DFT results

rhombohedral BaAg2Al (space group R-3m, no. 166) by PBEsol → mean density of states in a window of roughly ±0.2 eV centred on EF 0.550 states/eV per atom, average Fermi velocity 5.755 10⁵ m/s, Voigt–Reuss–Hill shear modulus 19.72 GPa, modulus of elasticity (Hill average) 51.79 GPa, c11 97.27 GPa, c12 37.73 GPa
trigonal Sn4PtS8Se2 (space group P3m1, no. 156) by HSE06+D3(BJ) → theoretical largest energy gap near the Fermi level 1.061 eV, theoretical energy gap between occupied and unoccupied states 1.061 eV
VGeO4 (space group I41md) by PBEsol → atomic volume 9.6 Å³/atom
orthorhombic AgCNS (space group Pnnm, no. 58), Ti on the Ag site (TiAg), sublattice concentration 1/8 by HISS → theoretical energy gap between occupied and unoccupied states 2.240 eV, net spin magnetisation per cell 1 μB, largest on-site spin moment 1.204 μB
monoclinic FePS (space group P2_1/c, no. 14), Si on the P site (SiP), Si doping level: 12.5% by LDA (remark: doubtful: the moment doesn't fit the electron count, so bands are partly filled on this k-mesh) → theoretical largest energy gap near the Fermi level 0.289 eV, theoretical energy gap between occupied and unoccupied states 0.000 eV; vs experimental value: undoped FePS (arsenopyrite type, P21/c): band gap = 0.25 eV (ceramic, thermal gap, from data above 500 K, resistivity versus temperature)
Cd2ZnO3 (space group Imm2), Sb substituting for Cd, 1 in 10 by SevenNet-l3i5 (machine-learned potential) → substitutional energy 0.18 eV
MgLaIrGe2 (space group I-4m2), (100) surface, 8.3 Å film by PBEsol → mean density of states in a window of roughly ±0.2 eV centred on EF 0.644 states/eV per atom
Rb2Cu2Mn2TeS3 (space group C2) by LDA (remark: not the ground state) → net spin moment 1.00 μB/atom
triclinic Mg5Pt2 (space group P-1, no. 2), neutral Mg-site vacancy (VMg) (next to 5 Mg and 3 Pt), supercell of 28 atoms by r2SCAN → mean density of states in a window of roughly ±0.4 eV centred on EF 0.342 states/eV per atom
cubic EuTl3 (space group Pm-3m, no. 221) by LDA → mean density of states in a window of roughly ±0.2 eV centred on EF 0.828 states/eV per atom, average Fermi velocity 5.441 10⁵ m/s, spin polarization ratio near the Fermi energy 31.02 %, largest on-site spin moment 6.725 μB
rock-salt HgTe (space group Fm-3m, no. 225) by PBEsol+SOC → theoretical band gap 0.00 eV; vs experimental value: HgTe (F-43m): band gap = 0 eV (a semimetal, at an unstated temperature)
KNOF2 (space group Pnma), (100) surface, 3.4 Å film by HSE06 → electron affinity (EA) 2.12 eV